formula, space group, case, experiment, functional, remark, result
L12 VRh3, -, "(111)-plane biaxial strain: +2.4%, cell clamped out of plane", -, M06-SX, -, density of states within about 0.2 eV of the Fermi energy 0.319 states/eV per atom; mean Fermi speed 8.800 10⁵ m/s
Cl2 Ge1 La2, "R-3m, No. 166", (0001)-plane biaxial strain: +0.8%, -, PET-MAD-S 1.6+D3(BJ) (machine-learned potential), -, atomic volume 30 Å³/atom
Al1 Cu2 Sr2, "R-3m, No. 166", (0001)-plane biaxial strain: -2.4%, -, DFT (PBEsol), doubtful, energy difference ΔE with respect to the unstrained lattice 13.14 meV/atom
Ag7 Al1, "Fmmm, No. 69", -, -, DFT (PBEsol), -, Debye temperature derived from elastic moduli 232.1 K
MgZn3Se3Te, P3m1, -, -, DFT (r2SCAN), -, atomic volume 25 Å³/atom
S7 Se3 Sn4 Zr1, "P3m1, No. 156", -, -, rev-vdW-DF2, -, calculated minimum direct band gap 1.058 eV
B3 Ba1 Li1 N6 Pb3, "R-3m, No. 166", -, -, hybrid DFT (HSE06), -, calculated energy gap 1.1 eV
Ni2In, Pnma, +1% uniaxial strain along [001], -, PET-MAD-S 1.6 (machine-learned potential), -, energy difference ΔE with respect to the unstrained lattice 0.638 meV/atom; longitudinal stress in uniaxial tension (+) or compression (−) 1.488 GPa
Cd2 Ge1 Sn1 Sr3, "C2/m, No. 12", -, -, PET-OMat-S (machine-learned potential), -, modulus of rigidity (Hill average) 14.00 GPa; modulus of elasticity (Hill average) 36.42 GPa; highest Γ-point phonon frequency of the simulation cell 166.1 cm^-1; ΔE relative to the Imm2 configuration -1.244 meV/atom; Poisson's ratio (Hill) 0.301; polycrystalline longitudinal sound velocity 3.151 km s⁻¹
SrZn4Ge3, P4/mmm, -, -, DFT (r2SCAN), -, atomic volume 19 Å³/atom
Mg1 Pb1 S2, "Pmc2_1, No. 26", -, -, hybrid DFT (HSE06), -, calculated minimum direct band gap 3.098 eV
Zn10SeSTe8, C222, -, -, PET-OMat-S (machine-learned potential), -, lowest zone-centre optic mode frequency (negative when imaginary) 40.89 cm^-1
spinel Ni2GeO4, -, under an applied pressure of 2.5 GPa, -, DFT (r2SCAN), -, calculated energy gap 2.2 eV
Cr6 Fe7, "R-3m, No. 166", (0001)-plane biaxial strain: +1%, -, MEAM (force field), -, energy difference ΔE with respect to the unstrained lattice 2.312 meV/atom; mean biaxial stress (tension positive) 2.985 GPa
Fe1 O6 Sc2 Sr1, "R-3, No. 148", -, -, hybrid DFT (HSE06), -, a 5.620 Å; c-axis lattice parameter 13.69 Å; calculated density 4.382 g cm⁻³; mean distance to the closest neighbouring atom 1.992 Å
Cs2UBr6, Fm-3m, -, -, PET-OMat-S (machine-learned potential), -, formation energy from the elements -1.8 eV per atom
Ag3 Cu7, "C2/m, No. 12", -, -, EAM (force field), -, B0 110 GPa
V2GaC, P63/mmc, -, -, PET-MAD-S 1.6 (machine-learned potential), -, atomic volume 12 Å³/atom
Cr1 Rh6 Y1, "P4/mmm, No. 123", lattice parameters set to YCrPt6 values, -, DFT (PBEsol), -, total magnetic moment per atom 0.0 Bohr magnetons per atom
C14H8S2, "P2_1/c, No. 14", -, "optical gap 3.25 eV (powder, absorption edge in diffuse reflectance)", HSE06+D3(BJ), -, calculated minimum direct band gap 3.417 eV; modulus of rigidity (Hill average) 4.67 GPa; modulus of elasticity (Hill average) 12.27 GPa; Poisson's ratio (Hill) 0.314
C1 Cl2 F2, "Fdd2, No. 43", -, -, PBEsol+D3, doubtful, directionally averaged hole effective mass (harmonic mean) 8.961 m0
Mg1 Pd4 Sn2 Sr1, "R-3m, No. 166", -, -, rSCAN, -, density of states within about 0.2 eV of the Fermi energy 0.426 states/eV per atom
Al3 S2, "R-3m, No. 166", -, -, HSE03, -, density of states within about 0.2 eV of the Fermi energy 0.326 states/eV per atom
MgCd2Hg2Te5, Imm2, -, -, DFT (PBEsol), -, atomic volume 34 Å³/atom